Task: estimate the r²SCAN result for wurtzite AlN.
Answer: volume 10.4 Å³/atom
In experiments on AlN (P63mc), the volume is 10.43 Å³/atom (diffraction).

Task: estimate the PBEsol result for orthorhombic F3N3Pb2Zr2 (space group Pmmm, No. 47) (under 10 GPa pressure).
Answer: volume 13.9 Å³/atom

Task: estimate the PBEsol result for orthorhombic S5Ta2 (space group Pbam, No. 55).
Answer: volume 25.5 Å³/atom

Task: estimate the PBEsol result for h-NSc (space group P63/mmc, No. 194).
Answer: volume 13.1 Å³/atom
In experiments on NSc (Fm-3m), the volume is 10.94 Å³/atom (diffraction).

Q: What does rev-vdW-DF2 give for monoclinic Ge7Se5SnTe3 (space group Pm, No. 6) (under biaxial strain of +3% in the (001) plane)?
A: The volume is 27.0 Å³/atom.

Q: What does AM05 give for Mo (space group Im-3m)?
A: The volume is 15.3 Å³/atom.
Experimentally, it has a volume of 15.59 Å³/atom (diffraction).

Q: What does PBE give for R-Nb2O5 (space group C2/m, No. 12) (under biaxial strain of +2% in the (001) plane) (remark: doubtful: the pseudopotential, basis or grid may have caused an error)?
A: The volume is 14.7 Å³/atom.
As measured, unstrained Nb2O5 (C2/m) has a volume of 14.64 Å³/atom (diffraction).

Task: estimate the PBE result for orthorhombic As2Na3Sc (space group Cmmm, No. 65) (under 2 GPa pressure).
Answer: volume 28.3 Å³/atom

Task: estimate the PBE result for orthorhombic BaHf2O6Sn (space group Amm2, No. 38) (ε_[100] = +1%, uniaxial).
Answer: volume 14.9 Å³/atom

Q: What does rigid-ion Morse (force field) give for cubic NiO (space group Fm-3m, No. 225) (under 5 GPa pressure)?
A: The volume is 9.0 Å³/atom.
In the lab, NiO (Fm-3m) at ambient pressure shows a volume of 9.08 Å³/atom (diffraction).

Task: estimate the PBEsol result for NiAs-type MoN (space group P63/mmc, No. 194) (ε_[1-100] = +1.5%, uniaxial).
Answer: volume 9.8 Å³/atom
When unstrained MoN (P63mc) is measured, the volume is 10.01 Å³/atom (diffraction).

Task: estimate the PET-OMAD-S (machine-learned potential) result for Cu2ZrSb2 (space group P-3m1).
Answer: volume 20.2 Å³/atom

Q: What does GFN1-xTB (tight binding) give for InAl2BAs4 (space group R3m)?
A: The volume is 20.6 Å³/atom.

Q: What does PET-OMat-S (machine-learned potential) give for trigonal CoCu3In4 (space group P3m1, No. 156)?
A: The volume is 18.8 Å³/atom.

Q: What does PBEsol give for monoclinic HfMo3N4 (space group C2/m, No. 12) (ε_[100] = +2.4%, uniaxial)?
A: The volume is 10.4 Å³/atom.

Q: What does PBEsol give for rhombohedral BiMn2O6Sb (space group R3, No. 146) (treated as non-magnetic)?
A: The volume is 10.9 Å³/atom.

Task: estimate the PBE+U result for orthorhombic Mn2O4Se (space group Fddd, No. 70).
Answer: volume 13.3 Å³/atom

Task: estimate the PBE result for tetragonal NV (space group P4/nmm, No. 129) (under 8 GPa pressure).
Answer: volume 8.5 Å³/atom
In experiments on NV (Fm-3m) at ambient pressure, the volume is 8.77 Å³/atom (diffraction).

Q: What does Stillinger-Weber (force field) give for trigonal CdHgS3Zn (space group P3m1, No. 156) (under biaxial strain of -2% in the (0001) plane)?
A: The volume is 22.5 Å³/atom.

Q: What does PBE give for SrCaCu2O4 (space group P4/mmm)?
A: The volume is 12.9 Å³/atom.

Task: estimate the SevenNet-l3i5 (machine-learned potential) result for tetragonal FeMn2Ni (space group P4mm, No. 99).
Answer: volume 10.9 Å³/atom

Task: estimate the PBEsol result for orthorhombic Ga2MnTi (space group Cmmm, No. 65) (under biaxial strain of +2.25% in the (001) plane).
Answer: volume 14.4 Å³/atom

Q: What does rVV10 give for trigonal AuB2C2In (space group P-3m1, No. 164)?
A: The volume is 12.8 Å³/atom.

Q: What does MACE-MPA-0+D3(BJ) (machine-learned potential) give for triclinic MgO2Zn (space group P1, No. 1) (Cm site ordering, fraction of unlike pairs = 58%)?
A: The volume is 12.0 Å³/atom.

Q: What does GFN1-xTB (tight binding) give for rhombohedral Ge2Si3Sn5 (space group R3m, No. 160) (ε_[0001] = -1.5%, uniaxial)?
A: The volume is 27.7 Å³/atom.

Task: estimate the PBEsol result for rhombohedral Al2C3Zr5 (space group R-3m, No. 166) (ε_[11-20] = +1.5%, uniaxial).
Answer: volume 16.3 Å³/atom

Q: What does PBEsol give for triclinic Li4O5Te (space group P-1, No. 2)?
A: The volume is 9.2 Å³/atom.
Experiment gives it a volume of 9.12 Å³/atom (diffraction).

Q: What does r²SCAN give for trigonal CaSb2Zn2 (space group P-3m1, No. 164)?
A: The volume is 25.6 Å³/atom.
Experimentally, CaSb2Zn2 (P-3m1) has a volume of 25.50 Å³/atom (diffraction).

Q: What does PBE+D3(BJ) give for trigonal BiSbTe2 (space group P3m1, No. 156) (under biaxial strain of -2.4% in the (0001) plane)?
A: The volume is 31.7 Å³/atom.

Task: estimate the PBEsol result for defect chalcopyrite ZnGa2S4 (space group I-4) (-1% biaxial strain in the (001) plane).
Answer: volume 20.4 Å³/atom

Q: What does rev-vdW-DF2 give for hexagonal Mo3O8W (space group P-6m2, No. 187) (ε_[1-100] = -2%, uniaxial)?
A: The volume is 11.4 Å³/atom.

Task: estimate the r²SCAN result for face-centered cubic La.
Answer: volume 37.0 Å³/atom
As measured, it has a volume of 37.13 Å³/atom (diffraction).